DFT results

Task: estimate the the study of adsorption in HSE06 (starting from r2SCAN's structures) result for the AsGa₄P₃(100) surface (#215).
Answer: E_ad of H using HSE06 0.03 eV

Task: estimate the r2SCAN+rVV10 result for LiAgMgSnO4 (P21/c).
Answer: enthalpy of formation -1.95 eV/atom

Task: estimate the the study of adsorption in BEEF-vdW (on RPBE's structures) result for the C₂Ga₂Ta₂Zr(0001) surface (#194) (slab: large).
Answer: Bayesian error estimate for the CO adsorption energy (BEEF-vdW) 0.16 eV

Q: What does r2SCANh give for As₃Mg₂PSi₂ (#5)?
A: The computed E_g is 1.96 eV.

Q: What does r2SCAN+rVV10 give for HfBi2 (I4/mmm)?
A: The enthalpy of formation is -0.13 eV/atom.

Q: What does r²SCAN give for MgPb₂Rh₂ (#164)?
A: The calculated density is 10.57 g/cm3, the energy above the convex hull of competing phases is 75 meV atom⁻¹, the energy of cohesion is 3.89 eV/atom and the total DOS at the Fermi energy is 0.46 per eV per atom.

Task: estimate the r²SCAN result for the Ca₃Li₄N₆Si₂(20-1) surface (#12).
Answer: ionization potential 3.15 eV

Q: What does r2SCAN+rVV10 give for H₂O₆STi (#14)?
A: The energy gain on self-trapping of an excess electron is 0.93 eV, the electron polaron level depth (E_CBM − ε_pol) is 2.01 eV and the depth of the self-trapped electron level on Ti is 2.01 eV.

Task: estimate the r²SCAN result for the Ge₈Y₃(110) surface (#71).
Answer: work function Φ 3.88 eV

Q: What does G₀W₀@r2SCAN (with r2SCAN's spin-orbit coupling added) give for HgCd3Se8 (R-3)?
A: The computed smallest direct gap from G0W0 with spin-orbit coupling is 1.34 eV and the smallest vertical gap minus band gap by single-shot GW including spin-orbit effects is 0.23 eV.

Task: estimate the r²SCAN result for CuGaGeNi₃ (#187).
Answer: average volume per atom 11.7 Å^3/atom

Task: estimate the r²SCAN result for the N₃TiV₂(131) surface (#12).
Answer: work function Φ 3.11 eV

Task: estimate the r²SCAN result for Ge₄Hf₃Sc₂ (#62).
Answer: calculated density 8.78 g/cm3, energy above the convex hull of competing phases 8 meV atom⁻¹, energy of cohesion 5.56 eV/atom and total DOS at the Fermi energy 0.58 per eV per atom

Task: estimate the r²SCAN result for Hf (#44).
Answer: computed E_g 0.00 eV
In experiments on Hf (phase not stated), the band gap is 0 eV (a metal, no gap).

Q: What does r²SCAN give for CaNaO₄V (#63)?
A: The average volume per atom is 13.8 Å^3/atom.
In experiments on CaNaO4V (Cmcm), the volume is 13.80 Å³/atom (diffraction).

Task: estimate the r²SCAN result for Al₃Ca (#166).
Answer: shear modulus 36 GPa and Young's modulus 90 GPa

Q: What does r2SCAN+rVV10 give for SSe₅ (#1)?
A: The computed E_g is 1.46 eV.

Q: What does r2SCAN+rVV10 give for AsBiO₃ (#62)?
A: The net spin moment is 0.00 Bohr magnetons per atom.

Task: estimate the EOM-CCSD result for MgO₂Sr (#62).
Answer: mean F-center absorption energy (EOM-CCSD) 4.50 eV, position of the lowest-energy component of the F-center band from equation-of-motion CCSD 4.17 eV and F-centre absorption band splitting by equation-of-motion CCSD 0.86 eV

Q: What does HSE06 give for AgRhS₂ (#166)?
A: The net spin moment is 0.00 Bohr magnetons per atom.

Q: What does r²SCAN give for Ba₃CaNaS₄Si (#82)?
A: The net spin moment is 0.00 Bohr magnetons per atom.

Task: estimate the r2SCAN+rVV10 result for Ca₂Sb (#139).
Answer: net spin moment 0.00 Bohr magnetons per atom

Q: What does r2SCAN+rVV10 give for Sr3Au2 (R-3)?
A: The net spin moment is 0.00 Bohr magnetons per atom.

Task: estimate the r²SCAN result for Ga₂N₃Ti₅ (#166).
Answer: enthalpy of formation -1.44 eV/atom

Task: estimate the r2SCAN+U result for CsLiNi12Ta2O18 (C2/m).
Answer: shear modulus 29 GPa and Young's modulus 79 GPa

Task: estimate the r2SCAN+rVV10 result for TlCd3TiTa3O14 (R-3m).
Answer: incompressibility 180 GPa

Q: What does RPBE give for the Bi₇CaTe₂₄Y₈(0001) surface (#160)?
A: The ΔE_CO* (RPBE) is -0.01 eV.

Task: estimate the r²SCAN result for Fe₁₄GeMn (#65).
Answer: calculated density 7.92 g/cm3, energy above the convex hull of competing phases 37 meV atom⁻¹, energy of cohesion 4.53 eV/atom and total DOS at the Fermi energy 0.64 per eV per atom

Q: What does HSE06 give for As₂Te₃ (#165)?
A: The computed minimum vertical gap between the valence and conduction bands is 0.83 eV.
In the lab, As2Te3 (monoclinic, C2/m) shows a band gap of 1.0 eV (0 K).

Task: estimate the r²SCAN result for LaNiPdP2 (P4/nmm).
Answer: average volume per atom 16.6 Å^3/atom

Q: What does band alignment (HSE06, as a correction to r2SCAN+rVV10) give for the O₄SiZn₂-II(110) surface (remark: about 1.3 eV less on a face of like energy)?
A: The HSE06 valence band offset (hole barrier) from CdTe at the most stable surface is 3.30 eV.

Q: What does r²SCAN give for Bi₄Y (#166)?
A: The average volume per atom is 33.7 Å^3/atom.